SevenNet-l3i5 (machine-learned potential) gives rhombohedral GaAu3Ca2 in R-3m, rhombohedral a volume of 21 Å³/atom. MACE-MPA-0 (machine-learned potential) predicts that MgHgZn2O4 in I-42m has a volume of 14 Å³/atom. PBEsol gives SnTe in P63/mmc (started as NiAs type) a volume of 32 Å³/atom. In experiments on SnTe (Fm-3m), the volume is 31.55 Å³/atom (diffraction). PBEsol predicts that orthorhombic MgGeSe3 in Pnma, orthorhombic has a volume of 21 Å³/atom. PET-MAD-S 1.6 (machine-learned potential) predicts that orthorhombic ZnCu2SiTe4 in Aem2, orthorhombic has a volume of 27 Å³/atom. SevenNet-0 (machine-learned potential) predicts that CuSbAs2 in I-42d (-3% biaxial strain in the (001) plane) (remark: doubtful: it relaxed to a cell whose proportions differ from the given one's by over 8%) has a volume of 25 Å³/atom. r²SCAN gives La2Pt8NiPd in P6/mmm (-2% biaxial strain in the (10-10) plane) a volume of 18 Å³/atom. r2SCAN+D3(BJ) predicts that monoclinic Sn4SeS3Te4 in Cm, monoclinic has a volume of 28 Å³/atom.